Calculated properties

tetragonal Ni12AlP3 [#123], at 6 GPa | HISS | DOS within ~0.4 eV of EF 0.339 states/eV per atom
tetragonal PtMn [#123], +2.25% axial strain in the [100] direction | SevenNet-l3i5 (machine-learned potential) | V/N 15.3 Å3/atom [measured: unstrained PtMn (P4/mmm): volume = 13.79 Å³/atom (diffraction)]
monoclinic CoNi2Ge4 [#12] | r2SCAN meta-GGA | heat of formation -0.10 eV/atom
tetragonal Zr3Pt4As4 [#121] | DFT (PBEsol) | heat of formation -0.81 eV/atom
MoCo4Pt [F-43m] | DFT (PBEsol) | V/N 11.6 Å3/atom
hexagonal HfMnC [#189], (0001) in-plane biaxial strain of -2.4% | DFT-LDA | DOS within ~0.2 eV of EF 0.694 states/eV per atom
Mg3P2 [C2/m] | SOGGA11 | hole effective mass (harmonic mean over directions) 0.472 mₑ
rhombohedral Y2ScNi9 [#166], at 3 GPa | MACE-MPA-0 (machine-learned potential) | V/N 13.9 Å3/atom